At the GGA-PBEsol level, NiCoCaAs2 (space group I-4m2) (+2% biaxial strain parallel to (110)) shows a volume of 16.2 Å³/atom.

At the Stillinger-Weber (force field) level, ZnS (space group P3m1) (+1.2% biaxial strain in the (0001) plane) shows a volume of 20.0 Å³/atom. When unstrained ZnS (16-layer polytype, P63mc) is measured, the volume is 19.78 Å³/atom (diffraction).

According to GGA-PBEsol, NbTaC2 (space group P4/mmm) (-1.5% biaxial strain parallel to (110)) has a volume of 10.7 Å³/atom.

At the GGA-PBE level, LaNi3Ga2 (space group P-62m) shows a volume of 16.1 Å³/atom.

At the PET-OMat-S (machine-learned potential) level, NiIrSi4 (space group R-3m) shows a volume of 14.5 Å³/atom.

At the GGA-PBEsol level, CdHgTe2 (space group P3m1) (+1% biaxial strain in the (0001) plane) shows a volume of 34.6 Å³/atom.

According to MACE-MPA-0 (machine-learned potential), hexagonal close-packed elemental sodium has a volume of 36.5 Å³/atom. Measurements on Na (P63/mmc) find a volume of 37.81 Å³/atom (5 K, diffraction).

At the GGA-PBEsol level, InBaP (space group I4_1md) shows a volume of 29.0 Å³/atom.